First-principles data

crystal & symmetry & system & theory & remark & result & lab value \\
\hline
cubic AuInCr$_4$S$_8$ & F-43m, cubic & - & MACE-MPA-0 (machine-learned potential) & - & mean atomic volume 19.4 Å^3/atom & - \\
cubic AsAl$_3$N$_4$ & P-43m, cubic & - & LDA & - & mean atomic volume 11.4 Å^3/atom & - \\
tetragonal dimagnesium silicate & I4/mmm, tetragonal & at 5 GPa & PBE+D3(BJ) & - & mean atomic volume 8.9 Å^3/atom & Mg2SiO4 (Pnma) at ambient pressure: volume 10.33 Å³/atom (298 K, diffraction) \\
Cu2Cr2PAs & P4mm & - & PBEsol & - & unit cell dimension a 3.476 Å; unit cell dimension c 6.364 Å; crystal density 7.278 g cm⁻³; nearest-neighbor distance averaged over all atoms 2.379 Å; minimum distance from Cu to its nearest neighbors 2.425 Å; longest Cu–X distance (X = first-shell neighbor) 2.946 Å & - \\
rhombohedral ordered SnSe$_{0.5}$Te$_{0.5}$ & R-3m, rhombohedral & - & PBE & without LO-TO splitting & highest optical phonon frequency at Γ 125 1/cm & - \\
rhombohedral CoNiSi$_4$ & R-3m, rhombohedral & -0.5% biaxial strain in the (10-10) plane & GFN1-xTB (tight binding) & - & mean atomic volume 14.1 Å^3/atom & - \\
trigonal CrNbS$_2$Se$_2$ & P3m1, trigonal & on the lattice of CrVS2Se2 & rev-vdW-DF2 & doubtful & mean density of states in a window of roughly ±0.2 eV centred on E$_F$ 0.533 states/eV per atom & - \\
Co4HfZrSi4 & Cmmm & at 2.5 GPa & PBE & - & unit cell dimension a 5.267 Å; b 9.625 Å; unit cell dimension c 5.266 Å; crystal density 7.685 g cm⁻³; nearest-neighbor distance averaged over all atoms 2.366 Å; minimum distance from Zr to its nearest neighbors 2.879 Å & - \\
antifluorite Mg2Sn & Fm-3m & - & PBE & - & mean density of states in a window of roughly ±0.2 eV centred on E$_F$ 0.086 states/eV per atom & - \\
dhcp palladium & - & - & MEAM (force field) & without LO-TO splitting & highest optical phonon frequency at Γ 194 1/cm & - \\
c-boron monophosphide & - & - & GW (G₀W₀@PBE) & - & calculated E$_{gap}$ 1.92 eV & band gap 2.0 eV (zinc blende) \\
orthorhombic RuCo$_3$Si$_8$ & Cmmm, orthorhombic & - & r2SCAN+rVV10 & - & mean density of states in a window of roughly ±0.4 eV centred on E$_F$ 0.358 states/eV per atom & - \\
tetragonal ordered Hf$_{0.5}$Zr$_{0.5}$SiO$_4$ & I-4m2, tetragonal & - & PBEsol & - & directional harmonic mean hole mass ⟨1/m$_h$*⟩⁻¹ 2.386 m_e & - \\
hexagonal Mn$_2$AsP$_2$ & P6$_3$/mmc, hexagonal & +1.5% biaxial strain in the (11-20) plane & rev-vdW-DF2 & - & mean atomic volume 13.2 Å^3/atom & - \\
Na4SnO3 & Cc & - & PBEsol & - & mean atomic volume 16.7 Å^3/atom & - \\
matlockite-type SrFBr & P4/nmm, tetragonal & -3% uniaxial strain along [110] & CHGNet 0.3.0+D3(BJ) (machine-learned potential) & - & strain energy 2.845 meV atom⁻¹; uniaxial normal stress (compression negative) -1.568 GPa & - \\
tetragonal RbYCdN$_2$ & P-4m2, tetragonal & - & LDA & - & mean atomic volume 22.1 Å^3/atom & - \\
In3NAs2 & Imm2 & +3% biaxial strain in the (001) plane & PW91 & - & mean atomic volume 24.6 Å^3/atom & - \\
tetragonal niobium mononitride & I4$_1$md, tetragonal & - & r²SCAN & without LO-TO splitting & highest optical phonon frequency at Γ 585 1/cm & - \\
monoclinic ordered AlP$_{0.25}$As$_{0.5}$Sb$_{0.25}$ & Cm, monoclinic & on the lattice of Ga4PAs2Sb & HSE06 & - & calculated E$_g$ (direct) 1.638 eV & - \\
CoNiAl2 & P2/m & +1.5% biaxial strain in the (010) plane & r²SCAN & - & net magnetization 0.28 μ_B/atom & - \\
cubic ZrIr$_4$In & F-43m, cubic & - & LDA & - & mean atomic volume 16.2 Å^3/atom & - \\
orthorhombic TiWAl$_2$Co$_2$ & Imm2, orthorhombic & - & r²SCAN & - & mean density of states in a window of roughly ±0.2 eV centred on E$_F$ 1.127 states/eV per atom & - \\
rhombohedral Sc$_6$InN$_7$ & R-3m, rhombohedral & +3% biaxial strain in the (0001) plane & PBEsol & - & calculated E$_g$ (direct) 1.184 eV & - \\